DFT results

We ran harmonic phonons (r²SCAN+U, with PBEsol+U's Born charges) on U3O8 (space group Cmmm) and found that its lowest optical phonon frequency at Γ from r2SCAN+U (negative if imaginary) is 44 cm-1, its ω_max(Γ) (r2SCAN+U, no LO-TO splitting) is 720 cm-1, its min ωph(q) over cell-doubling q (r2SCAN+U, < 0 if imaginary) is -12 cm-1 and its maximum phonon frequency (r2SCAN+U) is 835 cm-1.
When Fe3O4 (space group I4_1/amd) is calculated with r²SCAN+U, harmonic, the lowest optical phonon frequency at Γ from r2SCAN+U (negative if imaginary) is 126 cm-1, the ω_max(Γ) (r2SCAN+U, no LO-TO splitting) is 647 cm-1, the min ωph(q) over cell-doubling q (r2SCAN+U, < 0 if imaginary) is 70 cm-1, the largest imaginary phonon frequency (r2SCAN+U, reported as negative, 0 if none) is 0 cm-1, the maximum phonon frequency (r2SCAN+U) is 649 cm-1 and the ⟨ωph⟩ (r2SCAN+U) is 342 cm-1. As measured, Fe3O4 (cubic spinel (above Verwey transition), Fd-3m) has a highest zone-centre phonon of 670 cm⁻¹ (single crystal, 150 K, polarized Raman scattering).